Calculated properties

Q: What does mTASK give for InS (indium monosulfide) (No. 166)?
A: The theoretical smallest valence-to-conduction band gap at the same k-point is 2.301 eV.
In the lab, InS (Pnnm) shows a smallest direct gap of 2.45 eV (single crystal, 290 K, electroreflectance).

Q: What does HSE give for KS₂Y (No. 164)?
A: The theoretical smallest valence-to-conduction band gap at the same k-point is 4.083 eV.

Q: What does HSE12s give for Ag₂LiS₄Sb (No. 82)?
A: The theoretical smallest valence-to-conduction band gap at the same k-point is 2.172 eV.

Task: estimate the DD-RSH-CAM result for Al3P2As (P-4m2) (at 1 GPa).
Answer: theoretical smallest valence-to-conduction band gap at the same k-point 2.186 eV

Task: estimate the r²SCAN result for CdHgMgTe₄Zn (No. 6).
Answer: theoretical smallest valence-to-conduction band gap at the same k-point 1.164 eV

Q: What does GGA-PBEsol give for CsNbCl₆ (cesium hexachloroniobate(V)) (No. 148) (pressure: 8 GPa)?
A: The theoretical smallest valence-to-conduction band gap at the same k-point is 2.104 eV.

Q: What does HISS give for palmierite-type Ba₃Nb₂O₈ ((0001) plane strained biaxially by -0.8%)?
A: The theoretical smallest valence-to-conduction band gap at the same k-point is 7.023 eV.

Task: estimate the HSE result for CdPb₃S₃Se (No. 47).
Answer: theoretical smallest valence-to-conduction band gap at the same k-point 0.622 eV

Task: estimate the HSE result for Cd₂Mg₂S₃Se (No. 25).
Answer: theoretical smallest valence-to-conduction band gap at the same k-point 2.755 eV

Q: What does EV93 give for AsPdY (No. 216)?
A: The theoretical smallest valence-to-conduction band gap at the same k-point is 0.573 eV.

Q: What does r2SCAN+D3(BJ) give for AsIn₅NP₃ (No. 44)?
A: The theoretical smallest valence-to-conduction band gap at the same k-point is 0.258 eV.

Task: estimate the B3PW91 result for Al₃PSb₂ (No. 119) (under biaxial strain of -4.5% in the (001) plane, other dimensions fixed).
Answer: theoretical smallest valence-to-conduction band gap at the same k-point 1.830 eV

Q: What does QSGW give for YNbO₄ (yttrium niobate) (No. 65)?
A: The theoretical smallest valence-to-conduction band gap at the same k-point is 5.151 eV.
Experiment gives YNbO4 (C2/c) a band gap of 4.1 eV.

Task: estimate the HSE result for MgSO₄ (magnesium sulfate) (No. 82) ([001] axis strained uniaxially by -0.5%).
Answer: theoretical smallest valence-to-conduction band gap at the same k-point 7.437 eV, energy difference ΔE with respect to the unstrained lattice -0.023 meV/atom and tension-positive uniaxial stress -0.130 GPa

Q: What does r²SCAN give for Ag₂GeS₃ (No. 9) (under biaxial strain of +1% in the (010) plane, other dimensions fixed)?
A: The theoretical smallest valence-to-conduction band gap at the same k-point is 0.820 eV.
When unstrained Ag2GeS3 (Cmc21) is measured, the smallest direct gap is 2.13 eV (powder, UV-vis diffuse reflectance).

Task: estimate the r²SCAN result for Al₃As₃GaP (No. 8).
Answer: theoretical smallest valence-to-conduction band gap at the same k-point 2.053 eV

Task: estimate the r2SCAN+rVV10 result for Cd₂S₃Zn (No. 36).
Answer: theoretical smallest valence-to-conduction band gap at the same k-point 1.784 eV

Task: estimate the DD-r2SCANH result for LaLuMgO₆Si (No. 146).
Answer: theoretical smallest valence-to-conduction band gap at the same k-point 8.142 eV

Task: estimate the PBEsol+SOC result for AsLaOZn (No. 166).
Answer: theoretical smallest valence-to-conduction band gap at the same k-point 0.846 eV
Experiment gives AsLaOZn (tetragonal ZrCuSiAs-type, P4/nmm) a band gap of 1.5 eV (quoted from earlier work).

Task: estimate the r2SCAN+rVV10 result for InSe (C2/m) (-1.5% uniaxial strain along [001]).
Answer: theoretical smallest valence-to-conduction band gap at the same k-point 1.654 eV
When unstrained InSe (rhombohedral, R3m) is measured, the smallest direct gap is 1.35 eV.

Q: What does HISS give for HfN₂Zn (No. 156)?
A: The theoretical smallest valence-to-conduction band gap at the same k-point is 4.554 eV.

Task: estimate the optB86b-vdW result for InN₆Sc₂Y₃ (No. 12).
Answer: theoretical smallest valence-to-conduction band gap at the same k-point 0.713 eV

Task: estimate the GGA-PBEsol result for Mg₆O₈Ti (No. 225) ([001] axis strained uniaxially by -1.5%).
Answer: theoretical smallest valence-to-conduction band gap at the same k-point 3.662 eV

Task: estimate the HSE result for GeIn₂MgN₄ (No. 121) (using the MgIn₂SnN₄ cell parameters).
Answer: theoretical smallest valence-to-conduction band gap at the same k-point 1.520 eV

Q: What does HSE give for Pb₄S₃Se₃Zn₂ (No. 12)?
A: The theoretical smallest valence-to-conduction band gap at the same k-point is 1.341 eV.

Q: What does B1WC give for SrThBr6 (R-3) (-1% biaxial strain in the (0001) plane)?
A: The theoretical smallest valence-to-conduction band gap at the same k-point is 5.486 eV.

Task: estimate the GW (G0W0@r2SCAN) result for AlGa₂Li₃O₆ (No. 162).
Answer: theoretical smallest valence-to-conduction band gap at the same k-point 7.334 eV

Q: What does HISS give for SSe₂Sn₅Te₂ (No. 160) (using the Pb₅SSe₂Te₂ cell parameters)?
A: The theoretical smallest valence-to-conduction band gap at the same k-point is 0.566 eV.

Q: What does HISS give for LaTiNO2 (I212121)?
A: The theoretical smallest valence-to-conduction band gap at the same k-point is 2.766 eV.

Q: What does HSE give for Cs₂PdSe₂ (No. 71)?
A: The theoretical smallest valence-to-conduction band gap at the same k-point is 2.370 eV.

Q: What does r²SCAN give for Al₃BN₂P₂ (No. 115)?
A: The theoretical smallest valence-to-conduction band gap at the same k-point is 0.788 eV.

Task: estimate the WC result for CdKP (No. 187).
Answer: theoretical smallest valence-to-conduction band gap at the same k-point 0.304 eV